First-principles data

Sr₂YAg₂ (P4/mbm), In on the Ag site, 1 in 12 by optPBE-vdW (remark: doubtful: it includes the strain energy of another functional's geometry) -> substitution energy -0.13 eV
Li4CdP2 (R-3m), neutral Li-on-Cd antisite, 28-atom cell, from the pure elements by PET-OMat-S+D3(BJ) (machine-learned potential) -> defect formation energy 0.33 eV
NiAlP (F-43m), (110) facet, 7.7 Å film by DFT (LDA) -> density of states within about 0.2 eV of the Fermi level 0.223 states/eV per atom
YAu₂Ga₂ (I4/mmm), (100) facet, 6.0 Å film by DFT (LDA) -> calculated band gap 0.00 eV
Sc2CrC2 (C2/m) by DFT (r2SCAN) -> density of states within about 0.2 eV of the Fermi level 0.612 states/eV per atom
Hf₄TiCrC₄ (C2/m) by DFT (r2SCAN) -> density of states within about 0.4 eV of the Fermi level 0.553 states/eV per atom
PbZrO₃ (Pbam), P on the O site (site 5 of 5), 1 in 24 by hybrid DFT (HSE06) -> lattice constant a 6.062 Å, lattice constant b 12.07 Å, lattice constant c 8.232 Å, mean distance from the doped site to its 3 nearest neighbours 2.697 Å, change in volume per atom 4.897 %
Y₂Pd₅Si₂ (P4/mmm) by r²SCAN+SOC -> volume 17.0 Å³ per atom
Ti3VRu8Ni4 (I4/mmm) by DFT (r2SCAN) -> energy of formation -0.28 eV per atom
Pb₂SSe (Fmmm) by hybrid DFT (HSE06) -> calculated smallest direct gap 0.849 eV [expt.: PbS0.5Se0.5 (alloy, Fm-3m): band gap 0.33 eV (300 K)]
B19 MoRh, (001) facet, 4.8 Å film by DFT-PBEsol -> density of states within about 0.2 eV of the Fermi level 1.241 states/eV per atom
Ca2SnS4 (Pbam), neutral S vacancy (next to 4 Ca and 1 Sn), 28-atom cell by hybrid DFT (HSE06) -> calculated widest gap near the Fermi level 0.922 eV, calculated gap between filled and empty levels 0.922 eV [expt.: undoped Ca2SnS4 (orthorhombic): band gap 2.32 eV]
MgLaGa₂Al (I-4m2), neutral antisite Al on the Mg sublattice, 25-atom cell, from the pure elements by OFR2 (remark: doubtful: it includes the strain energy of another functional's geometry) -> defect formation energy 0.03 eV
Fe3Pt2Pd (P2/m), (001) surface, 13.0 Å film by DFT-PBEsol -> mean distance to the nearest neighbour 2.614 Å, distance between the film's outermost nuclei 10.82 Å, shortest distance between two atoms 2.587 Å
Sc₂In₂Ga₃N₇ (Cm) by BEEF-vdW (remark: doubtful) -> hole mass (harmonic mean over directions) 0.710 m_e
SrAgVO4 (P21/m), Pb substituting for Ag, 1 in 4 by DFT (r2SCAN) (remark: doubtful: a missing or small moment may come from starting with too little spin, or none) -> substitution energy -0.24 eV